Calculated properties

At the PBEsol level, beta-Zr₂N₂S shows a volume per atom of 14.2 Å^3/atom. In the lab, it shows a volume of 14.47 Å³/atom (diffraction).
At the LAK level, monoclinic MgTiO₃ (magnesium titanium trioxide) [C2/c] (remark: doubtful: it includes the strain energy of another functional's geometry) shows a formation enthalpy of -3.22 eV atom⁻¹. In experiments on MgTiO3 (R-3), the formation enthalpy is -1573.6 kJ/mol, or -3.2619 eV/atom.
At the MACE-MPA-0 (machine-learned potential) level, MoVS4 [P-6m2] (remark: doubtful: it includes the strain energy of another functional's geometry) shows a formation enthalpy of -0.82 eV atom⁻¹.
According to optB88-vdW, 1T-SnSSe has a bulk modulus of 34 GPa.
At the MACE-MPA-0 (machine-learned potential) level, chalcopyrite CuTlSe₂ shows a volume per atom of 26.6 Å^3/atom. In experiments on it, the volume is 24.81 Å³/atom (diffraction).
At the PBE level, a sheet of CoI2 (on the lattice of FeI2) shows a net spin moment of 0.95 μB per atom.
According to PBEsol, C15 ScAl₂ has a volume per atom of 17.8 Å^3/atom.
At the PBEsol level, tetragonal Sc₅GaN₆ [P4/mmm] shows a calculated density of 4.782 g/cm3, an average nearest-neighbor distance ⟨dNN⟩ of 2.186 Å, a cell parameter a of 3.146 Å, a c of 13.28 Å and an average Ga-site bond length (6 nearest neighbors) of 2.200 Å.